ordered Mg₀.₅Cd₀.₅SO₄ (Amm2, orthorhombic); LDA; effective mass of electrons: 0.48 m₀
TeSe₃O₁₂ (P1̄, triclinic); HSE06@PBE; theoretical energy band gap: 1.80 eV
(001)-oriented PtPdZn₂ surface (Cmcm, orthorhombic), 4.0 Å thick layer; LDA+SOC; theoretical energy band gap: 0.00 eV
(101̄0)-oriented 2H-AlP surface, 6.7 Å thick layer; HSE; valence band maximum below the vacuum level: 6.24 eV
CdHgTe2 (P-4m2); GGA-PBEsol; mean atomic volume: 34.3 Å3/atom
MgCd2Zn3O6 (R3); GGA-PBEsol; effective mass of electrons: 0.13 m₀
TiTaW₂Mo₄ (R3̄m, rhombohedral), substitutional iron on the titanium site, on 1 of 4 sublattice sites; LDA (remark: doubtful: the k-mesh, or the interpolation on it, may be too coarse); density of states N(E) averaged over approximately E_F ± 0.4 eV: 0.597 states/eV per atom
Cu₂IrOsO₆ (R3̄, rhombohedral); LDA (remark: doubtful: it includes the strain energy of another functional's geometry); energy of mixing ΔE_mix (reference states: CuOsO₃ and CuIrO₃, both in space group R3̄c): -13.24 meV per atom
In₄Ga₂TeSe₅, ultrathin sheet; PBE+D4; valence band maximum below the vacuum level: 5.44 eV
Fe₃CoPd₄Ni₄ (Pmm2, orthorhombic); GGA-PBEsol; density of states N(E) averaged over approximately E_F ± 0.4 eV: 0.845 states/eV per atom; electron spin polarization in an energy window around E_F: -59.30 %; maximum site-projected spin moment: 3.086 Bohr magnetons
cubic perovskite CsCdBr₃; r²SCAN; mean atomic volume: 34.1 Å3/atom [lab value: volume 30.28 Å³/atom (diffraction)]
(110)-oriented OsRuAs₄ surface (P2/m, monoclinic), 5.3 Å thick layer; GGA-PBE; theoretical energy band gap: 0.16 eV
PbSi5Ge3C3 (Cm); LDA (remark: doubtful: it includes the strain energy of another functional's geometry); energy of mixing ΔE_mix (reference states: PbSi₅Ge₆ and PbSi₅C₆, both in space group Cm): 287.4 meV per atom
Sr2ZnN2 (Fmmm); r²SCAN; unit-cell edge length a: 5.456 angstrom; unit-cell parameter b: 5.457 angstrom; lattice parameter c: 12.81 angstrom; calculated density: 4.678 g/cm^3; average distance from each atom to its closest neighbor: 2.116 angstrom; average distance d_avg from Zn to the 2 nearest atoms: 1.828 angstrom
(112̄0)-oriented layered LiMoO₂ surface (R3̄m, rhombohedral), 5.5 Å thick layer; GGA-PBE (remark: doubtful: it includes the strain energy of another functional's geometry); γ_surf: 1.25 J/m^2
ordered Mg₀.₂₅Zn₀.₇₅Te (Pmm2, orthorhombic), substitutional antimony on the zinc site (site 2 of 2), on 1 of 12 sublattice sites; PBE+rVV10L+U; net spin magnetisation per cell: 0.999 Bohr magnetons; maximum site-projected spin moment: 0.222 Bohr magnetons